First-principles data

a (1 0 0)-oriented aluminium vanadate surface [#119] (film thickness 7.4 Å) was studied in HSE, where its E_vac − E_CBM equals 6.40 eV. A nanosheet of BiSbSe2Te [#166] (3 monolayers) was studied in LDA, where its E_vac − E_CBM equals 5.10 eV. NbNi3 [Pmmn] was studied in GGA-PBEsol, where its a-axis length equals 4.195 Å, its b-axis length equals 5.047 Å and its unit cell dimension c equals 4.496 Å. In the lab, it shows a = 4.26, b = 5.116, c = 4.565 Å (diffraction, on the paper's own axes). Within GGA-PBEsol, a (0 0 1)-oriented CuCo surface [#10] (film thickness 6.1 Å) is found to have a density of states N(E) averaged over approximately EF ± 0.2 eV of 1.005 states/eV per atom, a spin polarization near EF of -65.86 % and a largest local spin magnetic moment μ_spin of 1.717 Bohr magnetons.